Calculated properties

According to r2SCAN meta-GGA, RuIrO4 (space group Cmmm) has a theoretical band gap of 0.00 eV.
At the r2SCAN meta-GGA level, the (312) face of HfW7 (space group P4/mmm) shows a surface energy of 3.51 J/m².
According to BSE on r2SCAN, Ag2HgSnSe2S2 (space group C2) has a linear dichroism of the S K edge of 0.18 Mb and a depth of the S K edge's first peak under the conduction band by the Bethe-Salpeter equation of -0.9 eV.
According to r2SCAN meta-GGA, the (10-11) face of Tb2PbN (space group P6_3/mmc) has a surface energy of 1.14 J/m².
According to r2SCAN meta-GGA, Rb2InTe2 (space group P2_1/c) has an electronic permittivity by r2SCAN of 4.85.
At the r2SCAN meta-GGA level, K2NiF4-type Ca2SiO4 (space group I4/mmm) shows a volume of 10.6 Å³ per atom. When Ca2SiO4 (P21/c) is measured, the volume is 12.32 Å³/atom (diffraction).
According to anisotropic Eliashberg theory in r2SCAN, ScOsB2 (space group Pnma) has a superconducting temperature by anisotropic Eliashberg theory in r2SCAN of 3.2 K. In the lab, it shows a superconducting temperature of 1.34 K (B2LuRu type).
At the Boltzmann equation in r2SCAN+rVV10 level, beta-LiGaO2 shows a share of the lattice thermal conductivity that is tunnelling between modes at 300 K by the Boltzmann equation in r2SCAN of 0.87 %, a ratio of the best direction's lattice thermal conductivity to the worst's at 300 K by the Boltzmann equation in r2SCAN of 1.19, a lattice thermal conductivity in its worst direction at 300 K by the Boltzmann equation in r2SCAN of 21.06 W/(m K), a mean width of the phonons, as a share of their frequency, at 300 K by the Boltzmann equation in r2SCAN of 0.84 % and a mean lattice thermal conductivity at 300 K by the Boltzmann equation in r2SCAN of 23.12 W/(m K). Measurements on it find a thermal conductivity of 17 W/(m K) (single crystal, 295 K, 3-omega).
At the r2SCAN meta-GGA level, RbBePO4 (space group Pna2_1) shows a density of 3.39 g/cm³, an energy above competing phases of -89 meV/atom and a cohesive energy of 5.45 eV/atom.
At the r2SCANh, of the electrons alone, at long wavelengths level, Ti2SnO6 (space group P42/mnm) shows a birefringence of 0.136 and a refractive index of 2.316.
At the r2SCAN+U level, MgCoZr(PO4)3 (space group R3c) shows a free path beyond which half of the heat is carried at 300 K by the Boltzmann equation in r2SCAN+U of 5.0 nm and a share of the heat-carrying phonons' scattering that is by four-phonon collisions at 300 K by the Boltzmann equation in r2SCAN+U of 19.5 %.
According to Boltzmann equation in r2SCAN, with Y's mass set to 45, La3YO6 (space group Ia-3) (temperature: 300, grain: 20, mass of: Y, mass: 45.0) has a mean lattice thermal conductivity in grains of 20 nm at 300 K by the Boltzmann equation in r2SCAN, with one element's mass changed of 2.02 W/(m K).